Calculated properties

When B2 NiAl (Pm-3m) (-1% uniaxial strain along [110]) is calculated with PET-MAD-S 1.6 (machine-learned potential) (remark: without LO-TO splitting), the highest zone-center phonon frequency is 310 cm-1.
We ran HISS on rhombohedral Pb3Sn2S4Se (R3m) (+0.8% biaxial strain in the (0001) plane) and found that its theoretical smallest direct gap is 0.526 eV.
When tetragonal Ba4Hf3O10 (I4/mmm) (at 2 GPa) is calculated with PBEsol, the volume is 15.0 Å³/atom.
When orthorhombic NiCu3Al2 (Cmmm) is calculated with r²SCAN, the formation energy is -0.27 eV/atom.
We ran r2SCAN+D3(BJ)-ATM on thortveitite (scandium pyrosilicate) (C2/m) (-3% biaxial strain in the (100) plane) and found that its volume is 11.0 Å³/atom. When unstrained Sc2Si2O7 (C2/m) is measured, the volume is 11.47 Å³/atom (diffraction).
We ran rVV10 on monoclinic PtSnSeS2 (C2/m) (-1.5% biaxial strain in the (010) plane) (remark: without LO-TO splitting) and found that its highest zone-center phonon frequency is 350 cm-1.
When Ir3Co2 (I4/mmm) is calculated with PET-OMat-S (machine-learned potential), the highest zone-centre vibration of the computed cell is 245.5 cm⁻¹.
When tetragonal Mg2Y (I4/mmm) is calculated with PET-OMAD-S (machine-learned potential) (remark: doubtful: it relaxed to a cell whose proportions differ from the given one's by over 8%), the formation energy is -0.05 eV/atom. When Mg2Y (P63/mmc) is measured, the formation enthalpy is -36.01 kJ/mol, or -0.1244 eV/atom (calorimetry).